LDA gives orthorhombic Sn2Cs2Br3I3 (Pmmm) (biaxially strained by -1.5% in the (001) plane) an average in-plane normal stress (+ tensile, − compressive) of -1.032 GPa.
PET-OMAD-S (machine-learned potential) predicts that hexagonal ZrSc2N2S2 (P-6m2) has a V/N of 16.5 Å^3/atom.
r2SCAN gives an isolated sheet of SnMoS2Se2 an avg. NN distance rNN of 2.473 Å, a thickness between the outermost atoms of 2.977 Å, an a of 3.533 Å, a unit cell dimension b of 6.642 Å and an average distance from the Mo site to its 6 nearest neighbors of 2.501 Å.
MACE-MPA-0 (machine-learned potential) gives rhombohedral Ta2CuAgO6 (R32) a bulk elastic modulus of 185 GPa.
PBEsol gives cubic IrZn (Pm-3m) a V/N of 13.4 Å^3/atom.
As measured, MnPdGe (P-62m) has a saturation moment per atom of 1.167 μB (powder, 6 K, saturation magnetization). PBE predicts that MnPdGe (P-62m) has a net spin moment of 1.12 Bohr magnetons per atom.
r2SCAN gives Ga6PAs3Sb2 (Pmm2) (remark: doubtful: it includes the strain energy of another functional's geometry) an enthalpy of formation of -0.35 eV atom⁻¹.
PBE+U gives tetragonal Sn2Rh4GdGe4 (I-42m) an a of 6.909 Å and a c of 8.846 Å.
When unstrained PdSi (Pnma) is measured, the volume is 14.65 Å³/atom (diffraction). PET-OMAD-S (machine-learned potential) predicts that MnP-type palladium monosilicide (Pnma) (biaxially strained by -1.5% in the (001) plane) has a V/N of 14.3 Å^3/atom.
PBE gives orthorhombic Zr3HfO8 (Amm2) (+2.25% uniaxial deformation along [010], cell otherwise fixed) a calculated minimum vertical band gap of 4.104 eV.
MACE-MPA-0 (machine-learned potential) gives rhombohedral Sn3PbS4 (R-3m) a V/N of 25.6 Å^3/atom.
LDA gives KBiTiO4 (P4/nmm) a calculated minimum vertical band gap of 2.501 eV.
PET-MAD-S 1.6 (machine-learned potential) gives monoclinic Ge2BiSbTe5 (Cm) (biaxially strained by -2.25% in the (001) plane) a strain energy Es of 9.642 meV per atom and an average in-plane normal stress (+ tensile, − compressive) of -1.882 GPa.
PW91 gives monoclinic AlIn2AsSb2 (Cm) (with the lattice vectors of In2AlPSb2) a calculated minimum vertical band gap of 0.320 eV.
PET-OMat-S (machine-learned potential) predicts that tetragonal Ni6PdFe (P4/mmm) has a V/N of 11.5 Å^3/atom.
r2SCAN predicts that monoclinic AsB3O6 (C2) (+3% uniaxial deformation along [001], cell otherwise fixed) has a calculated bandgap of 4.77 eV.